Formula, Space group, Method, Result, measured
kaolinite Al₂Si₂O₅(OH)₄, -, r²SCAN+rVV10, formation energy -2.46 eV per atom, "formation enthalpy -4115 kJ/mol (powder, 298 K, drop-solution calorimetry in molten lead borate)"
CsLiBe₂O₃, "Cm, no. 8", r²SCAN+rVV10, density 3.15 g/cm³; energy above competing phases 61 meV/atom; cohesive energy 5.07 eV/atom, -
Y4Bi2Te3, R-3m, r²SCAN+rVV10, computed band gap 0.20 eV, -
Sr₂Ni₃Te₂O₁₂, "C2, no. 5", r²SCAN, density 5.19 g/cm³; energy above competing phases 1 meV/atom; cohesive energy 4.61 eV/atom; states at Fermi level 0.30 per eV per atom, -
La₃ScO₆, "R3̄, no. 148", r²SCAN, volume 16.5 Å³ per atom, -
Ba3ZnTa2O9, P-3m1, HSE, computed least direct gap 5.21 eV; density 7.94 g/cm³; energy above competing phases -32 meV/atom, "density 7.92 g/cm³ (1:2 ordered hexagonal perovskite, theoretical density from lattice parameters)"
FrSrSb, "Pnma, no. 62", r²SCAN+rVV10, density 5.42 g/cm³; energy above competing phases 16 meV/atom, -
YPoCl, "Pmmn, no. 59", r²SCAN+rVV10, volume 34.4 Å³ per atom, -